First-principles data

cubic Pd2 Sn1 Zr1 in Fm-3m, no. 225 | r²SCAN, corrected for spin-orbit coupling | formation energy per atom -0.75 eV per atom
monoclinic As2 K3 S8 Sm1 in C2/c, no. 15, structure from r2SCAN with the rVV10 vdW correction | PBEsol-1/2 (remark: 4f levels left out) | calculated E_g (direct) 2.56 eV [measured: band gap 2.2 eV (UV/vis/NIR spectroscopy)]
rhombohedral Sb2Te3 | revPBE+D3 | sound velocity, longitudinal 3.52 km s⁻¹ | transverse sound velocity 2.08 km s⁻¹ | Debye characteristic temperature 207 K [measured: longitudinal speed of sound 2900 m/s (bulk reference value), transverse speed of sound 1.75 km/s (polycrystal, 300 K, resonant ultrasound), Debye temperature 160 K]
hexagonal InGaO3 in P63/mmc | PBE+D3 | cell length a 3.346 angstrom | c-axis lattice parameter 12.139 angstrom [measured: a = 3.31, c = 12.039 Å (diffraction)]
monoclinic Ca3 O9 Si2 Zr1 in P2_1/c, no. 14 | LDA | high-frequency dielectric constant ε_∞ 3.39
CuH in P63mc | B3LYP | stiffness matrix element C33 135 GPa | stiffness matrix element C44 34.9 GPa | stiffness matrix element C66 34.0 GPa
rhombohedral SbI3, structure from r2SCAN with the rVV10 vdW correction | G0W0@PBE | calculated E_g (direct) 2.87 eV [measured: band gap 2.3 eV]
strontianite (SrCO3) | B3LYP | calculated E_g (direct) 6.73 eV
GdMnO3 in Pnma | r²SCAN+rVV10 | energy required to separate the solid into free neutral atoms 6.30 eV per atom
Cr5B3 in I4/mcm | vdW-DF2 | spin contribution to the Cr magnetic moment 0.00 μB
α-Na2B4O7 in P-1 | vdW-DF2 | formation energy per atom -2.56 eV per atom [measured: formation enthalpy -777.7 kcal/mol (298 K, crystalline)]
pyrophanite (MnTiO3) in R-3, no. 148 | rVV10 (remark: in its own antiferromagnetic order) | net spin moment 0.00 μB/atom
beta-K3AlF6 | RPBE | V/N 17.4 Å³ per atom
paraelectric SbSI | LDA | isotropic shear modulus 14.5 GPa | orientation-averaged Young's modulus 36.6 GPa | ν_iso 0.265 | stiffness matrix element C11 40.6 GPa | stiffness matrix element C12 16.2 GPa | stiffness matrix element C13 10.8 GPa
orthorhombic Cu3 P1 S4 in Pmn2_1, no. 31 | optB88-vdW | cell length a 7.289 angstrom | b 6.357 angstrom | c-axis lattice parameter 6.105 angstrom [measured: a = 7.282, b = 6.339, c = 6.075 Å (diffraction, on the paper's own axes)]
Cs2KMnF6 in Fm-3m | RPBE | spin contribution to the Mn magnetic moment 3.22 μB